Calculated properties

r2SCAN, against HSE06's band edges predicts that interstitial Ag in ZnBeSi2N4 (space group I-4) has a distance of the deepest charge transition level from the closer band edge of 1.79 eV.
r²SCAN gives the lithium copper germanide LiCu2Ge (space group Fm-3m) a bulk modulus K of 103 GPa.
r²SCAN predicts that the (001) surface plane of ZrPd2Zn intermetallic (space group Pmmn) has a work function φ of 4.30 eV.
r2SCAN+rVV10 gives the bismuth selenide Bi8Se7 (space group P-3m1) a shear modulus of 19 GPa and a Young's modulus of 48 GPa.
RPBE predicts that the (110) surface of RuO2 (space group P42/mnm) (slab: large) has an energy of hydrogen adsorption with the revised Perdew–Burke–Ernzerhof (RPBE) functional of -1.01 eV.
r2SCAN+rVV10 predicts that Cs2AgTaS4 (space group Fddd) has a cell volume per atom of 31.8 Å^3/atom. As measured, it has a volume of 32.40 Å³/atom (diffraction).
r2SCAN+rVV10 gives the barium indium iodide Ba4InI3 (space group P2/c) a shear modulus of 9 GPa and a Young's modulus of 23 GPa.
r²SCAN gives VIr2 intermetallic (space group P4/mmm) a calculated bandgap energy of 0.00 eV.